Simulation summary

In the lab, O2Sn (P42/mnm) shows an electron affinity of 4.8 eV. The (100) surface plane of rutile O₂Sn (7.1 Å thick film) was studied in DFT-LDA, where its electron affinity (EA) equals 6.67 eV.

A 2D sheet of rhombohedral BiSSbTe₂ (space group R3m) (2-layer slab) was studied in PBE+D3(BJ) (remark: doubtful), where its electron affinity (EA) equals 4.32 eV.

Within vdW-DF-C09, Sr4HfZrTi2O12 (space group I4/mmm) (remark: doubtful: it includes the strain energy of another functional's geometry) is found to have a formation enthalpy of -3.61 eV atom⁻¹.

Ga substituting for Ge (next to 1 Mo, 5 Si and 4 W) in WMoGe2Si2 (space group P4mm) (25% Ga) was studied in GGA-PBE, where its density of states within about 0.4 eV of the Fermi energy equals 0.250 states/eV per atom.

Within SevenNet-0 (machine-learned potential), orthorhombic ClCs₂HgI₅Pd (space group Fmm2) is found to have a formation enthalpy of -0.98 eV atom⁻¹.

orthorhombic CoGeNiSi (space group Pmn2₁) was studied in r²SCAN, where its density of states within about 0.2 eV of the Fermi energy equals 0.311 states/eV per atom.

Within MACE-MPA-0 (machine-learned potential), the (11-20) surface of RhAl3 (space group P-6m2) (5.8 Å film) is found to have a γ_surf of 1.30 J m⁻².

Experiment gives CoFe (Pm-3m) a saturation moment per atom of 2.42 μB (ordered alloy). Within GGA-PBEsol, rhombohedral CoFe (space group R-3m) is found to have a total magnetic moment per atom of 1.93 μB/atom.

A 2D sheet of hexagonal InS (space group P6₃/mmc) (1 monolayer) was studied in PET-OMat-S+D3(BJ) (machine-learned potential), where its formation enthalpy equals -0.54 eV atom⁻¹.

orthorhombic ordered Sn₀.₅Ge₀.₂₅Si₀.₂₅O₂ (space group Pmmm) was studied in r²SCAN, where its harmonic mean of the directional hole effective masses equals 1.554 m₀.

Experiment gives ClCs (Pm-3m) a band gap of 8.3 eV. Within r2SCAN+rVV10, rock-salt ClCs is found to have a theoretical minimum vertical band gap of 5.517 eV.

Within DFT-LDA, the (111) surface plane of bcc Fe (space group Im-3m) (5.6 Å thick film) is found to have a density of states within about 0.2 eV of the Fermi energy of 1.622 states/eV per atom, a spin polarization ratio near the Fermi energy of 16.05 % and a maximum site-projected spin moment of 2.585 μ_B.

Within PET-OMAD-S (machine-learned potential), a neutral N vacancy (next to 2 Ge and 1 Sn) in Sn3Ge3N8 (space group P-6) (28-atom cell, from the pure elements) is found to have a formation energy of 1.58 eV.

Within GGA-PBEsol, the (11-20) surface plane of rhombohedral ordered Sc₀.₅Ga₀.₅N (space group R-3m) (7.8 Å thick film) is found to have a theoretical band gap Eg of 0.76 eV.

Within GGA-PBE, the (11-20) surface of Al3PAs2 (space group P3m1) (8.0 Å film) is found to have an average nearest-neighbour interatomic distance of 2.404 Å, a film thickness measured between the outermost atomic centers of 6.599 Å and a shortest interatomic distance of 2.335 Å.

A Se_{Sb} center in cubic GaSb (1 of 16 replaced) was studied in GGA-PBEsol, where its cell length a equals 6.112 Å, its average distance from the impurity site to the 4 nearest atoms equals 2.607 Å and its atomic volume change ΔΩ/Ω0 equals -0.026 %.

AgBiS (space group Pnma) was studied in GGA-PBE, where its mean atomic volume equals 29.2 A^3/atom.

A Pb_{Ba} center in cubic BaF₂ (space group Fm-3m) (1 of 8 replaced) was studied in DFT-LDA (remark: doubtful: it includes the strain energy of another functional's geometry), where its substitution energy E_sub equals 4.89 eV.

The (11-20) surface of AlGaMgO4 (space group R3m) (7.9 Å film) was studied in vdW-DF, where its ionisation energy equals 5.85 eV.

Within PBE+D3(BJ), 6R-CaSi₂ is found to have a density of states within about 0.2 eV of the Fermi energy of 0.168 states/eV per atom.

The (11-20) surface plane of trigonal InNiSbZn (space group P3m1) (4.2 Å thick film) was studied in DFT-LDA, where its density of states within about 0.2 eV of the Fermi energy equals 0.865 states/eV per atom.

Within PBE+D3(BJ), In4TeSeS2 (space group P3m1) (under -1.5% of biaxial strain in the (0001) plane (on the ordered crystal's own axes)) is found to have a cell length a of 3.976 Å and a c-axis lattice parameter of 16.72 Å.

Within PBE0@PBE, the (100) surface plane of tetragonal KLiS₂Zn (space group I-4m2) (5.9 Å thick film) is found to have a theoretical minimum vertical band gap of 3.134 eV.

monoclinic Cu₃Ni₂ (space group C2/m) was studied in GGA-PBE, where its formation enthalpy equals 0.03 eV atom⁻¹.